{"compound": "sodium thallium indium chloride (Na2TlInCl4)", "space_group": "P2/m", "method": "mTASK", "electron effective mass m* [m_e]": 0.72}
{"compound": "Ni4Mg3In5", "space_group": "P-43m", "method": "PBEsol", "electronic DOS in a window of about ±0.4 eV centered on the Fermi energy [states/eV per atom]": 0.525, "Voigt–Reuss–Hill shear modulus [GPa]": 31.54, "polycrystalline Young's modulus (Hill) [GPa]": 83.64, "elastic constant C11 [GPa]": 134.5, "elastic constant C12 [GPa]": 52.97, "elastic constant C44 [GPa]": 26.53}
{"compound": "triclinic WCuO4", "method": "HSE06", "remark": "not the ground state; without LO-TO splitting", "ω_max(Γ) [cm-1]": 938, "observed": "highest zone-centre phonon 905.9 cm⁻¹ (single crystal, Raman scattering)"}
{"compound": "SrZrO3", "space_group": "Pnma", "method": "HISS", "calculated minimum direct band gap [eV]": 6.196}